zinc-blende gallium phosphide, -3% equibiaxial strain in (001); PET-OMat-S (machine-learned potential) (remark: without LO-TO splitting); top zone-centre optical mode 362 cm-1; vs lab value: unstrained GaP (zinc blende, F-43m): highest zone-centre phonon 367.3 cm⁻¹ (300 K, Raman scattering)